KTi3Si2O(PO4)6 (P-31c): theory against experiment

Volume. In the lab it is 13.62 Å³/atom (diffraction). Calculations give 13.9 Å³/atom with r2SCAN+U.